Calculated properties

Q: What does r2SCAN give for BaSrB4C4 (I422)?
A: The volume is 13 Å³/atom.

Experimentally, CuS (P63/mmc) has a volume of 16.82 Å³/atom (55 K, diffraction).
Task: estimate the r2SCAN result for copper monosulfide (CuS) (P-6m2).
Answer: volume 17 Å³/atom